Calculated properties

Ba2YZrO6 (space group C2/m), at 10 GPa
functional: DFT (PBEsol)
volume: 14.5 Å3/atom

CaCePd2As2 (space group Pmma), -2.4% uniaxial strain along [001]
functional: DFT (r2SCAN)
net spin moment: 0.11 μB per atom

NbRu₂Al (space group P4/mmm, #123), (100) plane strained biaxially by -1%
functional: DFT (PBEsol)
volume: 14.2 Å3/atom
lab value: unstrained NbRu2Al (Fm-3m): volume = 14.43 Å³/atom (diffraction)

InAs (space group P6₃/mmc, #194)
functional: DFT (r2SCAN)
K0: 70 GPa
lab value: InAs (F-43m): bulk modulus = 58 GPa (300 K)

Zr₂MnS₄ (space group Fd3̄m, #227), ferromagnetic (001) planes stacked antiferromagnetically
functional: DFT (r2SCAN)
remark: doubtful: it includes the strain energy of another functional's geometry
ΔE vs. FM start: 21.26 meV per Mn atom

Ta₂CrOs (space group P4/mmm, #123)
functional: PET-OMat-S (machine-learned potential)
K0: 248 GPa

Hf₂ZrMoO₈ (space group P4̄2m, #111)
functional: LAK
formation energy from the elements: -3.42 eV/atom

HfTeSe₄ (space group C2/m, #12)
functional: mTASK
hole eff. mass (directional harmonic avg.): 0.228 mₑ

Sc₃S₄ (space group C2/m, #12)
functional: PET-OMat-S (machine-learned potential)
G_VRH: 44.56 GPa
isotropic Young's modulus in the Voigt–Reuss–Hill (VRH) scheme: 108.0 GPa
ν (Hill average): 0.211
longitudinal wave speed cL in a polycrystal: 6.287 km s⁻¹
shear sound speed (polycrystalline): 3.803 km s⁻¹
Debye temperature from elastic wave velocities: 459.1 K

Zn₃STe₂ (space group P3m1, #156), +1% strain applied along the [11̄00] axis
functional: AK13
average electron effective mass: 0.28 mₑ

Pd₄Te₃SeCl₈ (space group Cm, #8)
functional: rev-vdW-DF2
hole eff. mass (directional harmonic avg.): 0.963 mₑ

Cd3HgS2Se2 (space group R3m)
functional: hybrid DFT (HSE06)
volume: 27.4 Å3/atom

FeCo₂Ni₂Pt (space group Amm2, #38), ordered Amm2 structure with 71% unlike-atom pairs
functional: PET-OMat-S (machine-learned potential)
total energy with respect to the Cm-ordered phase: 9.201 meV/atom

In₂Te (space group Cmcm, #63), P = 1 GPa
functional: DFT (r2SCAN)
a: 4.351 Å
lattice parameter b: 13.04 Å
cell length c: 6.307 Å
ρ: 6.630 g/cm³
average distance from each atom to its closest neighbor: 3.058 Å
shortest In nearest-neighbour distance: 3.048 Å
lab value: In2Te (phase not stated) at ambient pressure: density = 6.47 g/cm³

CsMg₄SbP₂ (space group P4/mmm, #123)
functional: CAM-B3LYP
volume: 27.9 Å3/atom

Ta5W4Co (space group P4/mmm)
functional: PET-OMat-S (machine-learned potential)
volume: 16.6 Å3/atom

NbRu₂ (space group P6₃/mmc, #194)
functional: DFT (r2SCAN)
electronic density of states near the Fermi level (within about 0.4 eV): 0.989 states/eV per atom

LaZn₂GaAl (space group Imm2, #44), P = 2 GPa
functional: DFT (r2SCAN)
electronic density of states near the Fermi level (within about 0.2 eV): 0.277 states/eV per atom

WTi₄C₅ (space group R3m, #160)
functional: PET-OMAD-S (machine-learned potential)
formation energy from the elements: -0.15 eV/atom

Nb₂S₂SeTe (space group Pm, #6)
functional: r2SCAN+rVV10
ρ: 5.627 g/cm³
average distance from each atom to its closest neighbor: 2.539 Å
a: 5.997 Å
lattice parameter b: 3.454 Å
cell length c: 6.821 Å
∠(a, c) of the conventional cell: 107.5 °

CuGaOTe (space group P4/nmm)
functional: DFT (r2SCAN)
volume: 16.8 Å3/atom

Ga₄NAs₃ (space group Pmm2, #25)
functional: DFT-LDA
calculated band-gap energy: 0.00 eV

Sr₂SiS₄ (space group Ama2, #40)
functional: TPSS
hole eff. mass (directional harmonic avg.): 1.499 mₑ

K3TaSe4 (space group I-42m)
functional: DFT (r2SCAN)
volume: 41.6 Å3/atom